DFT results

rSCAN gives Li$_8$Ge$_2$SO$_7$ [No. 6] (remark: doubtful: it includes the strain energy of another functional's geometry) an energy of formation of -2.03 eV/atom.

PBE gives AlGaS$_3$ [No. 161] an energy of formation of -0.75 eV/atom.

PBEsol predicts that BeGa$_2$O$_4$ [No. 11] (remark: doubtful: it includes the strain energy of another functional's geometry) has an energy of formation of -2.16 eV/atom.

PBEsol predicts that MgO$_2$ [No. 166] has an energy of formation of -1.69 eV/atom. When MgO2 (Pa-3) is measured, the formation enthalpy is -148.9 kcal/mol, or -2.152 eV/atom (298 K).

SevenNet-0 (machine-learned potential) predicts that Bi$_4$Te$_2$Se [No. 166] has an energy of formation of -0.23 eV/atom.

PBE predicts that In2GaAsSb2 [P3m1] (remark: doubtful: it includes the strain energy of another functional's geometry) has an energy of formation of -0.15 eV/atom.

PBE gives Ge$_4$SnSiN$_8$ [No. 160] an energy of formation of 0.06 eV/atom.

SevenNet-0+D3(BJ) (machine-learned potential) gives alpha-cristobalite SiO2 [P41212] an energy of formation of -2.86 eV/atom. Experimentally, it has a formation enthalpy of -215.95 kcal/mol (β-cristobalite, 298 K, low-temperature form, below 523 K).

PET-OMAD-S (machine-learned potential) predicts that Ti2Sn2S5Se3 [Pm] (remark: doubtful: it includes the strain energy of another functional's geometry) has an energy of formation of -0.78 eV/atom.

PET-OMat-S+D3(BJ) (machine-learned potential) gives InGaSeTe [No. 8] an energy of formation of -0.37 eV/atom.

MACE-MPA-0 (machine-learned potential) predicts that RbYCdN2 [P222] has an energy of formation of -0.22 eV/atom.

PBEsol predicts that LaNi$_2$Ge$_2$ [No. 139] has an energy of formation of -0.73 eV/atom.

PBEsol predicts that Ti$_2$TaNbSi$_8$ [No. 6] has an energy of formation of -0.55 eV/atom.

MACE-MPA-0 (machine-learned potential) gives Ti$_2$CoNiSi$_2$ [No. 31] an energy of formation of -0.85 eV/atom.

LDA gives an isolated sheet of PbBi$_2$Te$_4$ [No. 160] (1 ML) an energy of formation of -0.18 eV/atom.

PBEsol predicts that Ta$_3$Nb$_3$PN$_5$ [No. 5] has an energy of formation of -1.12 eV/atom.

r2SCAN predicts that CoAu$_3$Cu$_2$Sn$_6$ [No. 164] (remark: doubtful: it includes the strain energy of another functional's geometry) has an energy of formation of -0.03 eV/atom.

PBE predicts that ZrTi$_3$N$_4$ [No. 12] has an energy of formation of -1.71 eV/atom.

r2SCAN gives rock-salt PbS an energy of formation of -0.69 eV/atom. In the lab, it shows a formation enthalpy of -100.4 kJ/mol (298 K).

PBEsol gives LiTaO$_3$ [No. 12] an energy of formation of -2.72 eV/atom. As measured, LiTaO3 (rhombohedral, R3c) has a formation enthalpy of -1416 kJ/mol (powder, 298 K, oxide melt solution calorimetry with thermochemical cycle).

PBEsol+D3 gives wurtzite CdS [P63mc] an energy of formation of -0.72 eV/atom. In the lab, CdS (P63mc) shows a formation enthalpy of -162 kJ/mol (α (hexagonal), 298 K).

PBE predicts that Ba3EuO4 [Pm-3m] has an energy of formation of -2.52 eV/atom.

PBEsol gives HfZrGe$_2$O$_8$ [No. 8] an energy of formation of -2.53 eV/atom.

PBE predicts that GeSc2S4 [I-4m2] has an energy of formation of -1.34 eV/atom.

PBEsol predicts that Ta$_2$BP [No. 166] has an energy of formation of -0.69 eV/atom.

r2SCAN gives ScAlGa [Imma] an energy of formation of -0.58 eV/atom.

PBE gives Ba2ZrTiO6 [Fm-3m] an energy of formation of -3.18 eV/atom.

LDA predicts that an isolated sheet of gamma-GaSe [No. 160] (1 ML) (remark: doubtful: it includes the strain energy of another functional's geometry) has an energy of formation of -0.52 eV/atom.

LDA predicts that an isolated sheet of ScGeBiTe$_4$ [No. 160] (1 ML) has an energy of formation of -0.48 eV/atom.

PET-OMat-S (machine-learned potential) gives Li$_3$Sc$_2$AlAs$_3$I$_3$ [No. 157] an energy of formation of -0.92 eV/atom.

MACE-MPA-0 (machine-learned potential) predicts that TiSnSe [No. 156] has an energy of formation of -0.54 eV/atom.

r2SCAN gives LaY$_3$Al$_4$O$_{12}$ [No. 229] an energy of formation of -3.54 eV/atom.